Simulation summary

r2SCAN meta-GGA run on MoSc2B6 (R-3m) finished: net magnetization = 0.00 μB per atom
r2SCAN meta-GGA run on USiS (P4/nmm) finished: volume per atom = 20.3 Å³ per atom [experiment: volume = 19.59 Å³/atom (diffraction)]
HSE06 hybrid DFT run on CoBaOS (Cmcm) finished: calculated E_g^dir = 3.22 eV [experiment: band gap = 1.3 eV (single crystal, 295 K, optical conductivity from reflectance)]
r2SCAN+rVV10 run on PdBa2O2Cl2 (I4/mmm) finished: net magnetization = 0.00 μB per atom